{"compound": "Ga5Sb4Bi", "space_group": "I-4m2", "method": "PET-OMAD-S (machine-learned potential)", "bulk modulus [GPa]": 46}
{"compound": "Cu3AuOS", "space_group": "R3m", "method": "PBE+U+D3", "remark": "doubtful: it relaxed to a cell whose proportions differ from the given one's by over 8%; without LO-TO splitting", "highest zone-center phonon frequency [cm⁻¹]": 596}
{"compound": "Si2GeO6", "space_group": "C2", "method": "r²SCAN", "mean electron effective mass [electron masses]": 0.52}
{"compound": "GaVS4", "space_group": "Cmcm", "method": "HSE", "calculated band gap [eV]": 1.2}
{"compound": "ordered InP0.125As0.875", "space_group": "I-42m", "method": "r²SCAN", "calculated smallest direct gap [eV]": 0.241}
{"compound": "tetragonal perovskite TiBaO3", "system": "-1.5% biaxial strain in the (100) plane", "method": "GGA-PBEsol", "energy relative to the unstrained cell [meV/atom]": 5.205, "mean in-plane stress, positive in tension [GPa]": -4.309}
{"compound": "ordered Sn0.3125Ge0.0625Si0.625", "space_group": "P2", "system": "-1% biaxial strain in the (100) plane", "method": "HSE", "calculated smallest direct gap [eV]": 0.529}
{"compound": "Sn3ZnO4", "space_group": "P4mm", "system": "at 0.5 GPa", "method": "rev-vdW-DF2", "change in volume [%]": -2.285}
{"compound": "FeMnTi2", "space_group": "P4/mmm", "method": "r²SCAN", "remark": "doubtful", "net magnetic moment [μB per atom]": 0.2}
{"compound": "SiCO4", "space_group": "Cmmm", "system": "at 5 GPa", "method": "LDA", "volume [Å³ per atom]": 7}
{"compound": "39R-SiC", "system": "+4.5% biaxial strain in the (0001) plane", "method": "GGA-PBEsol", "mean electron effective mass [electron masses]": 0.43, "lab value": "unstrained SiC (alpha, wurtzite, P63mc): electron mass 0.6 m_e (300 K)"}
{"compound": "Ge2Sc2Te5", "space_group": "P-3m1", "system": "+3% uniaxial strain along [1-100], other dimensions held", "method": "optB86b-vdW", "remark": "doubtful", "mean electron effective mass [electron masses]": 0.43}
{"compound": "ordered W0.5Mo0.5Se2", "system": "2D sheet", "method": "HSE", "calculated smallest direct gap [eV]": 1.900}
{"compound": "WNiPb2O6", "space_group": "Fm-3m", "method": "PBE+U", "volume [Å³ per atom]": 13}
{"compound": "B3ScAl2N6", "space_group": "P31m", "method": "LAK", "hole mass (harmonic mean over directions) [m_e]": 1.624}
{"compound": "SnZrBa2O6", "space_group": "P4/mmm", "method": "rigid-ion Morse (force field)", "bulk modulus [GPa]": 167}
{"compound": "Ge3Si7", "space_group": "Cm", "system": "-1.6% uniaxial strain along [010]", "method": "Tersoff (force field)", "volume [Å³ per atom]": 21}
{"compound": "HfPbS3", "space_group": "Pm-3m", "method": "GGA-PBEsol", "volume [Å³ per atom]": 24, "lab value": "HfPbS3 (Pnma): volume 23.40 Å³/atom (diffraction)"}
{"compound": "ordered Zr0.5Ti0.5O2", "space_group": "P-4m2", "system": "at 4 GPa", "method": "GGA-PBEsol", "remark": "doubtful", "mean electron effective mass [electron masses]": 1.02}
{"compound": "MoSi", "space_group": "P213", "system": "+2.4% biaxial strain in the (110) plane", "method": "r²SCAN+rVV10", "density of states within about 0.2 eV of the Fermi level [states/eV per atom]": 0.654, "energy relative to the unstrained cell [meV/atom]": 21.80, "mean in-plane stress, positive in tension [GPa]": 9.850}
{"compound": "Ge4S2SeTe", "space_group": "Cm", "method": "rev-vdW-DF2", "volume [Å³ per atom]": 24}
{"compound": "Mo4S3Se3Te2", "space_group": "Pm", "method": "PBE+D3(BJ)", "hole mass (harmonic mean over directions) [m_e]": 1.040}
{"compound": "Nb2Ta2CN3", "space_group": "P4/mmm", "system": "at 8 GPa", "method": "GGA-PBE", "lattice constant a [Å]": 4.401, "lattice constant c [Å]": 4.396, "density [g/cm³]": 11.73, "mean distance to the nearest neighbour [Å]": 2.198}
{"compound": "MnCdCl4", "system": "2D sheet, +3.6% biaxial strain in its plane", "method": "HSE", "calculated band gap [eV]": 4.6}
{"compound": "Ni13Y3B2", "space_group": "P6/mmm", "system": "at 1.5 GPa", "method": "r²SCAN", "density of states within about 0.4 eV of the Fermi level [states/eV per atom]": 0.663, "spin polarisation near the Fermi level [%]": -26.84, "largest spin moment on one atom [μB]": 0.386}
{"compound": "LiAsO2", "space_group": "P4mm", "method": "LDA", "remark": "doubtful", "hole mass (harmonic mean over directions) [m_e]": 0.913}
{"compound": "NbHf3N4", "space_group": "R-3m", "system": "-2% biaxial strain in the (0001) plane", "method": "RPBE", "energy relative to the unstrained cell [meV/atom]": 12.58, "mean in-plane stress, positive in tension [GPa]": -8.752}
{"compound": "ZnPbSSe", "space_group": "P3m1", "system": "+1.5% uniaxial strain along [1-100]", "method": "vdW-DF2", "remark": "doubtful: the gap is so narrow that the bands may be inverted", "hole mass (harmonic mean over directions) [m_e]": 0.307}
{"compound": "Cd3MnO4", "space_group": "Pm-3m", "method": "GGA-PBEsol", "volume [Å³ per atom]": 13}
{"compound": "Bi2S3", "space_group": "R-3m", "system": "on the lattice of Bi2Se3", "method": "PBE+D3(BJ)", "shear modulus (Hill average) [GPa]": 12.50, "Young's modulus (Hill average) [GPa]": 28.23, "elastic constant C11 [GPa]": 69.96, "elastic constant C12 [GPa]": 12.68, "elastic constant C13 [GPa]": 1.85, "lab value": "unstrained Bi2S3 (Pnma): Young's modulus 41.5 GPa"}
{"compound": "cuprite (Cu2O)", "system": "-1.5% uniaxial strain along [111]", "method": "GGA-PBEsol", "lattice constant a [Å]": 4.248, "density [g/cm³]": 6.200, "mean distance to the nearest neighbour [Å]": 1.839, "shortest distance from O to its first shell of neighbours [Å]": 1.839, "longest distance from O to its first shell of neighbours [Å]": 1.840, "mean transverse strain [%]": 0.724, "lab value": "unstrained Cu2O (cubic, Pn-3m): a = 4.27 Å (300 K); unstrained Cu2O (cuprite, Pn-3m): density 6.104 g/cm³ (from cell volume)"}
{"compound": "CuAu-ordered GaSb0.5As0.5", "space_group": "P-4m2", "system": "+1.5% biaxial strain in the (100) plane", "method": "GGA-PBE", "calculated band gap [eV]": 0.0, "lab value": "unstrained GaSb0.5As0.5 (alloy, F-43m): band gap 0.81 eV"}